DFT results

Task: estimate the HSE06 result for Ca2Rh6GaSnGe2 [P-6m2].
Answer: volume per atom 18 Å³ per atom

Q: What does r2SCAN give for Ga [Cmcm]?
A: The volume per atom is 18 Å³ per atom.
Experimentally, it has a volume of 18.68 Å³/atom (257 K, diffraction).

Q: What does r2SCAN+rVV10 give for RuNi [P-3m1]?
A: The volume per atom is 12 Å³ per atom.

Q: What does r2SCAN+D4 give for Cs4TlF5 [I4]?
A: The volume per atom is 26 Å³ per atom.

Q: What does rVV10 give for WTlOIBr$_{3}$ [Cm, monoclinic]?
A: The volume per atom is 28 Å³ per atom.

Q: What does PBEsol give for BaSrO2 [P4/mmm]?
A: The volume per atom is 19 Å³ per atom.

Task: estimate the PBEsol result for Au$_{2}$CdSiSeS$_{2}$Te [Cm, monoclinic] (remark: doubtful: it relaxed to a cell whose proportions differ from the given one's by over 8%).
Answer: volume per atom 23 Å³ per atom

Q: What does optB86b-vdW give for CuAl$_{5}$ [C2/m, monoclinic]?
A: The volume per atom is 15 Å³ per atom.

Q: What does r2SCAN give for SrPt$_{2}$Cd$_{3}$ [P6/mmm, hexagonal]?
A: The volume per atom is 22 Å³ per atom.

Task: estimate the SCAN+rVV10 result for BaWF$_{6}$ [P312, trigonal].
Answer: volume per atom 18 Å³ per atom

Task: estimate the LDA result for chalcopyrite CuGaSe2 [I-42d] (at 0.5 GPa).
Answer: volume per atom 21 Å³ per atom
Experimentally, CuGaSe2 (I-42d) at ambient pressure has a volume of 21.76 Å³/atom (293 K, diffraction).

Q: What does r2SCAN+D3(BJ) give for Sn$_{7}$GeAs$_{8}$Se$_{8}$ [P2, monoclinic] (P = 3 GPa)?
A: The volume per atom is 26 Å³ per atom.

Task: estimate the HSE06 result for Sn2Si2Ge [R3m] (-2.4% uniaxial strain along [0001]).
Answer: volume per atom 26 Å³ per atom

Task: estimate the r2SCAN result for ScIrZn2 [I4/mmm].
Answer: volume per atom 15 Å³ per atom

Q: What does HSE06 give for Ti$_{4}$AgZn [P4/mmm, tetragonal]?
A: The volume per atom is 17 Å³ per atom.

Task: estimate the HSE06 result for Ir7Rh2 [P-31m].
Answer: volume per atom 14 Å³ per atom